Computed values

PBE+D3(BJ) predicts that InSe [R3m] has an average volume per atom of 29.0 Å³ per atom. GFN1-xTB (tight binding) predicts that Ge9Si [Cm] has an average volume per atom of 24.1 Å³ per atom. Experimentally, ThGeO4 (I41/amd) has a volume of 14.24 Å³/atom (diffraction). MACE-MPA-0 (machine-learned potential) gives ThGeO4 [I41/amd] an average volume per atom of 14.6 Å³ per atom. PBEsol predicts that Ca6As2Cl3Br3 [P-4m2] has an average volume per atom of 27.5 Å³ per atom. In experiments on IrO2 (P42/mnm), the volume is 10.68 Å³/atom (diffraction). MACE-MPA-0 (machine-learned potential) gives IrO2 [Pa-3] an average volume per atom of 10.2 Å³ per atom. SevenNet-0+D3(BJ) (machine-learned potential) predicts that Cs3BrI2 [P4/mmm] has an average volume per atom of 44.9 Å³ per atom. PET-MAD-S 1.6+D3(BJ) (machine-learned potential) predicts that Cd3Br5Cl [Cm] has an average volume per atom of 28.2 Å³ per atom. PBEsol predicts that GaAgCa2 [Amm2] has an average volume per atom of 25.7 Å³ per atom.